formula & space group & system & theory & remark & result & experiment \\
\hline
Pb$_2$Sn$_2$I$_7$Br & - & two-dimensional (2D) nanosheet & PBE & - & ⟨d$_{NN}$⟩ 3.171 Å; vertical height h between the lowest and highest atoms 3.768 Å; lattice parameter a 9.184 Å; b 15.92 Å; average distance d$_{avg}$ from Br to the 3 nearest atoms 3.056 Å; average distance d$_{avg}$ from I to the 3 nearest atoms 3.249 Å & - \\
Ga2Al3As3Sb2 & P1 & neutral As interstitial, 30-atom cell, from the pure elements & PET-OMat-S (machine-learned potential) & - & E$_f$ 2.17 eV & - \\
Pt8GeSi7 & Pm & - & PBEsol & - & formation energy per atom -0.71 eV/atom & - \\
Fe$_2$VN$_3$ & P3m1 & - & PBEsol & - & lattice parameter a 2.994 Å; cell parameter along the c axis 7.392 Å & - \\
Ga$_3$Te$_2$Se & Cm & two-dimensional (2D) nanosheet, 2 layers & PBE0@PBE & doubtful & electron affinity χ 3.02 eV & - \\
MgZr (11-20) & R-3m & 7.6 Å film & PBEsol & - & N(E) within ~0.2 eV of E$_F$ 1.127 states/eV per atom & - \\
Bi$_2$Sb$_2$Se$_3$Te$_3$ & Pm & - & PET-MAD-S 1.6+D3(BJ) (machine-learned potential) & - & formation energy per atom -0.28 eV/atom & - \\
ordered Sb$_2$Se$_{0.5}$S$_{0.5}$Te$_2$ & P1 & As$_{Te}$ defect (site 1 of 4), substitution level 1/12 & r²SCAN & - & lattice parameter a 4.178 Å; b 7.308 Å; cell parameter along the c axis 10.71 Å; ⟨d⟩ from the doped site to its 3 NNs 2.748 Å; lattice volume change on a per-atom basis -2.647 % & - \\
MnTe & P6$_3$/mmc & - & LDA & not the ground state & computed energy gap 0.00 eV & band gap = 1.3 eV (roughly, an indirect gap, at liquid-helium temperature, on a bulk sample) \\
MnP-type NiSi (001) & - & 5.6 Å film & PBE & - & γ$_{surf}$ 1.84 J/m² & - \\
Au$_3$InGa$_2$Sb$_2$ & Pmm2 & - & PBE & - & density 9.122 g cm⁻³; ⟨d$_{NN}$⟩ 2.654 Å; lattice parameter a 4.696 Å; b 8.365 Å; cell parameter along the c axis 5.045 Å; average distance d$_{avg}$ from In to the 4 nearest atoms 2.837 Å & - \\
Ga$_3$P$_2$Sb (11-20) & P3m1 & 6.0 Å film & PBEsol & - & electron affinity χ 4.91 eV & - \\
SiGe & Cm & - & r²SCAN & - & computed largest energy gap near the Fermi level 0.720 eV; computed energy gap between occupied and unoccupied states 0.720 eV & Si0.5Ge0.5 (alloy, amorphous): optical gap = 1.43 eV (film, hydrogenated a-Si,Ge:H, about 50 at.% Ge, magnetron sputtered, Tauc plot) \\
BeZn$_2$S$_3$ & P3m1 & - & LDA & doubtful: it includes the strain energy of another functional's geometry & formation energy per atom -0.96 eV/atom & - \\
TaSiC$_2$ & P3m1 & neutral Si monovacancy (site 1 of 2), 32-atom cell, from the pure elements & PBE & - & E$_f$ 5.69 eV & - \\
ScYO$_3$ & C2/m & - & SevenNet-l3i5 (machine-learned potential) & - & formation energy per atom -3.45 eV/atom & - \\
TiMoN$_2$ (10-10) & P-3m1 & 7.4 Å film & r2SCAN+SOC & - & N(E) within ~0.2 eV of E$_F$ 0.565 states/eV per atom & - \\
Be (11-20) & P6$_3$/mmc & 10.2 Å film & PET-OMAD-S (machine-learned potential) & - & γ$_{surf}$ 2.33 J/m² & Be (hcp, P63/mmc): mean surface energy = 1 J/m² \\
ZnSiO$_3$ & C2/m & neutral Zn monovacancy, 30-atom cell & PBE & doubtful: the moment doesn't fit the electron count, so bands are partly filled on this k-mesh & total spin moment m$_s$ of the cell 1.8 μB; max. atomic spin moment m$_s$ 0.235 μB & - \\
InGaN2 & - & (11-20) film, about 8 Å thick (on the ordered crystal's own axes), with Y for the outermost In & PBE & - & ionisation energy 3.64 eV & - \\
Cd$_2$SSe & R3m & substitutional As on the S site, under +0.5% of biaxial strain in the (0001) plane ({111} on the underlying cubic axes), 1 in 7 & PBE & doubtful: it includes the strain energy of another functional's geometry & energy of substitution 2.32 eV & - \\
HfO2 & P42/nmc & (100) surface, 8.9 Å film & PBE0@PBE & - & computed minimum vertical band gap 5.637 eV & bulk HfO2 (monoclinic, P21/c): smallest direct gap = 5.61 eV (powder, 300 K, diffuse reflectance) \\
MgCd$_2$S$_2$Se & Cm & under -2.4% of biaxial strain in the (11-20) plane (on the ordered crystal's own axes) & PBEsol & - & computed largest energy gap near the Fermi level 0.992 eV; computed energy gap between occupied and unoccupied states 0.992 eV & - \\
Bi2Te3 & R-3m & sheet, 2 layers & PBE+D3(BJ) & - & ⟨d$_{NN}$⟩ 3.095 Å; vertical height h between the lowest and highest atoms 17.69 Å; average layer spacing d$_{avg}$ 10.14 Å & - \\